- spinel CdCr₂S₄ (space group Fd3̄m, no. 227), spins ferromagnetic: PBE+U highest spin magnetic moment among all atomic sites 2.962 μB [measured: CdCr2S4 (normal cubic spinel, Fd-3m): ordered moment = 3 μB (single crystal, for Cr, 2 K, SQUID magnetometry)]
- LiCrO₂ (space group C2/m, no. 12): LDA+U highest spin magnetic moment among all atomic sites 2.829 μB [measured: LiCrO2 (R-3m): ordered moment = 2.68 μB (for Cr, neutron diffraction)]
- Li2VF6 (space group P42/mnm): PBE+U highest spin magnetic moment among all atomic sites 0.990 μB
- half-Heusler VFeSb, on the lattice of NbFeSb: PBE highest spin magnetic moment among all atomic sites 0.000 μB, Poisson's ratio ν_H in the Hill approximation 0.327, longitudinal wave velocity of the polycrystalline aggregate 4.747 km s⁻¹, isotropic aggregate V_S 2.406 km s⁻¹, Debye temperature from elastic constants 308.6 K
- lithiophilite (LiMnPO₄): PW91 highest spin magnetic moment among all atomic sites 4.585 μB [measured: ordered moment = 4.29 μB (olivine, for Mn)]
- LaBiFe2O6 (space group R3), -4.5% biaxial strain in the (11-20) plane, other dimensions held: PBE highest spin magnetic moment among all atomic sites 3.552 μB, ΔE vs. the undeformed cell 47.12 meV/atom, avg. in-plane stress (+ = tension) -14.66 GPa
- Cs₂Ni₂Cl₃I₃ (space group Cm, no. 8), spins ferromagnetic: vdW-DF highest spin magnetic moment among all atomic sites 1.385 μB
- Cu₂SeSO₈ (space group Amm2, no. 38), -3% biaxial strain in the (001) plane: PBE highest spin magnetic moment among all atomic sites 0.792 μB
- NaVS₂ (space group C2/m, no. 12), +4.5% biaxial strain in the (001) plane: PBE highest spin magnetic moment among all atomic sites 1.851 μB
- V₂CrCo₆Ni₃ (space group R3̄m, no. 166): PBE highest spin magnetic moment among all atomic sites 1.520 μB
- NaMnOF₃ (space group P2₁, no. 4): r²SCAN highest spin magnetic moment among all atomic sites 2.930 μB
- ilmenite-type MnSnO3 (space group R-3): LDA highest spin magnetic moment among all atomic sites 4.704 μB
- La₂MnAlO₆ (space group P4/mmm, no. 123): vdW-DF-cx highest spin magnetic moment among all atomic sites 3.088 μB
- MgCuMn4O8 (space group F-43m): PBEsol highest spin magnetic moment among all atomic sites 2.156 μB
- VOCl, two-dimensional crystal: HSE06 highest spin magnetic moment among all atomic sites 1.880 μB
- Zr3V2Ge3 (space group P63/mcm): PBE highest spin magnetic moment among all atomic sites 0.000 μB